formula & space group & experiment & functional & remark & formation energy from the elements [eV per atom] \\
\hline
Pt$_2$Cu$_3$ & R$\bar{3}$m & - & PBE & - & -0.05 \\
Nb4Se3 & R-3m & - & r2SCAN & doubtful: it includes the strain energy of another functional's geometry & -0.31 \\
Sb4S3Te3 & C2/m & - & optB88-vdW & - & -0.19 \\
SbInSe2Te & R3m & - & PET-OMAD-S+D3(BJ) (machine-learned potential) & - & -0.28 \\
InBP$_2$ & P$\bar{3}$m1 & - & r2SCAN & doubtful: it includes the strain energy of another functional's geometry & 0.31 \\
SbS & P6$_3$/mmc & - & LDA & - & -0.09 \\
Cd2SeTe & R3m & - & PBEsol & - & -0.45 \\
fluorite-type PtAl2 & Fm-3m & formation enthalpy = -0.8706 eV/atom (quoted from the de Boer and Pretorius compilations) & PBEsol & - & -0.87 \\